First-principles data

Q: What does RPBE give for rock salt EuSe?
A: The formation energy is -1.96 eV per atom.
Measurements on it find a formation enthalpy of -392.4 kJ/mol (rock-salt, 298 K).

Q: What does PBEsol give for CaCu5-type LaNi₅?
A: The formation energy is -0.26 eV per atom.
As measured, LaNi5 (P6/mmm) has a formation enthalpy of -158.9 kJ/mol (CaCu5 type).

Task: estimate the PBE+D3 result for orthorhombic ZnGeN2 [Pna21].
Answer: formation energy -0.25 eV per atom

Task: estimate the vdW-DF2 result for Na₃WO₄Cl [P4/nmm].
Answer: formation energy -2.44 eV per atom

Q: What does optB88-vdW give for inverse Heusler Fe2CoSi [F-43m]?
A: The formation energy is -0.30 eV per atom.

Q: What does HSEsol give for Cr₂GeC MAX phase?
A: The formation energy is 0.01 eV per atom.

Q: What does BEEF-vdW give for zinc blende MgS?
A: The formation energy is -1.49 eV per atom.
Experimentally, MgS (Fm-3m) has a formation enthalpy of -346 kJ/mol (298.15 K).

Task: estimate the PBEsol result for BaGa4Se7 [Pc].
Answer: formation energy -0.86 eV per atom

Q: What does optB86b-vdW give for half-Heusler TiPtSn [F4̄3m]?
A: The formation energy is -0.82 eV per atom.

Q: What does r²SCAN give for half-Heusler HfPdSn [F-43m]?
A: The formation energy is -0.77 eV per atom.

Task: estimate the vdW-DF3-opt2 result for Tl4PbTe3 [I4/mcm].
Answer: formation energy -0.32 eV per atom

Q: What does PET-OMATPES (a learned potential that was trained on r²SCAN), at its own relaxed structure and not DFT's give for monoclinic WO3 [P21/c]?
A: The formation energy is -2.25 eV per atom.
As measured, WO3 (P21/c) has a formation enthalpy of -201.45 kcal/mol, or -2.1839 eV/atom (298 K, yellow form).

Q: What does r²SCAN+rVV10, corrected for spin-orbit coupling give for Sm₂Mn₃Sb₄S₁₂ [C2/m]?
A: The formation energy is -1.04 eV per atom.

Q: What does r²SCAN give for L12 FePt₃?
A: The formation energy is -0.30 eV per atom.
As measured, FePt3 (Pm-3m) has a formation enthalpy of -82.78 kJ/mol (high-temperature direct synthesis calorimetry).

Task: estimate the LDA result for 2H-SnS₂.
Answer: formation energy -0.43 eV per atom
In experiments on it, the formation enthalpy is -36.7 kcal/mol (berndtite).

Task: estimate the vdW-DF-cx result for CdI2-type GeI₂ [P3̄m1].
Answer: formation energy -0.34 eV per atom
Measurements on GeI2 (P-3m1) find a formation enthalpy of -88.002 kJ/mol (298 K).

Q: What does rev-vdW-DF2 give for tetragonal CsAuCl₃ perovskite?
A: The formation energy is -1.21 eV per atom.

Task: estimate the r²SCAN+D4 result for Tl₂Te [C2/c].
Answer: formation energy -0.36 eV per atom
In the lab, Tl2Te (C2/c) shows a formation enthalpy of -92 kJ/mol, or -0.318 eV/atom (298 K).

Task: estimate the r²SCAN+D4 result for In₄Te₃ [Pnnm].
Answer: formation energy -0.39 eV per atom
When In4Te3 (Pnnm) is measured, the formation enthalpy is -235.5 kJ/mol, or -0.3487 eV/atom (powder, 298.15 K, bomb calorimetry of the reaction with Te to InTe).

Q: What does HSEsol give for Ca2InNbO6 [P21/c]?
A: The formation energy is -2.80 eV per atom.

Q: What does PBE+U give for BiMg₂VO₆ [Pnma]?
A: The formation energy is -2.48 eV per atom.

Task: estimate the LDA result for K3B6O10Br [R3m].
Answer: formation energy -2.64 eV per atom

Task: estimate the BLYP result for ScCl3 [R-3] (remark: it relaxed far from the starting structure).
Answer: formation energy -2.24 eV per atom
As measured, it has a formation enthalpy of -221 kcal/mol (298 K, critical evaluation of experiments).

Q: What does HSE06 give for monoclinic GaTe [C2/m]?
A: The formation energy is -0.47 eV per atom.
As measured, it has a formation enthalpy of -78.8 kJ/mol, or -0.40835 eV/atom (298 K, calorimetry).